Simulation summary

When CuNiSi₂Zr [No. 119] ([100] axis strained uniaxially by -2.4%) is calculated with SevenNet-l3i5 (machine-learned potential) (remark: without LO-TO splitting), the maximum zone-center phonon frequency (no LO-TO splitting) is 496 cm-1. We ran r2SCAN-L on ordered Rb₂S₀.₅Se₀.₅ [No. 166] and found that its computed minimum direct band gap is 2.168 eV. We ran r2SCAN+D3(BJ)-ATM on AgBa₂Br₆Na [No. 146] and found that its static dielectric constant κ is 7.1. We ran HSE06 on Rh₅Zn [No. 123] and found that its N(E) within ~0.4 eV of EF is 0.805 states/eV per atom. Measurements on unstrained GaInO3 (β-Ga2O3 type, C2/m) find a band gap of 3.3 eV (approximate). When hexagonal GaInO₃ [No. 194] ([112̄0] axis strained uniaxially by -2.25%) is calculated with HSE06, the computed minimum direct band gap is 3.576 eV. We ran PET-OMat-S (machine-learned potential) on AgGaSSe [I212121] and found that its isotropic average of the lattice thermal conductivity tensor at 300 K is 0.939 W/mK and its isotopically pure lattice thermal conductivity κ_pure at 300 K, averaged over x, y and z is 0.943 W/mK. We ran AK13 on BiLu₂O₆Sc [No. 146] and found that its relative permittivity εr (electronic contribution, averaged over directions) is 4.610, its mean long-wavelength refractive index is 2.147 and its refractive index difference ne − no is -0.053. We ran PBEsol on BaCoMnP₂ [No. 119] and found that its K0 is 97 GPa. We ran rMS-RPBEl on NbMoCN [R3m] and found that its N(E) within ~0.2 eV of EF is 0.372 states/eV per atom and its Fermi velocity averaged over the Fermi surface is 5.417 10⁵ m/s. When Ba2LaNbO6 [I4/m] (-1.6% uniaxial strain along [100]) is calculated with PBEsol, the energy relative to the unstrained structure is 1.555 meV atom⁻¹ and the uniaxial stress (tension positive) is -1.970 GPa. When Ge₂MgPdSr [No. 119] is calculated with HSE03, the lowest zone-center optical phonon frequency (negative if imaginary) is 86.49 cm-1. When I₃PbRb [No. 140] is calculated with LDA, the electron effective mass is 0.18 m_0. In experiments on CuScS2 (P3m1), the band gap is 2.05 eV (powder, diffuse reflection spectroscopy). We ran TASK on CuScS2 [I-42d] and found that its computed bandgap energy is 1.63 eV. When AgCuIn₂Te₄ [No. 121] is calculated with HSE06, the computed minimum direct band gap is 0.682 eV and the hole conductivity effective mass (directional harmonic mean) is 0.170 m_0. We ran rVV10 on S₄Se₂Sn₂Ti [No. 164] and found that its elastic stiffness constant C33 is 36.78 GPa, its elastic stiffness constant C44 is 8.92 GPa and its polycrystalline Poisson's ratio ν (Hill average) is 0.267. When AsBaMn₂Sb [No. 107] is calculated with HSE06 (remark: not the ground state; doubtful: it relaxed to a cell whose proportions differ from the given one's by over 8%), the lowest zone-center optical phonon frequency (negative if imaginary) is 56.43 cm-1.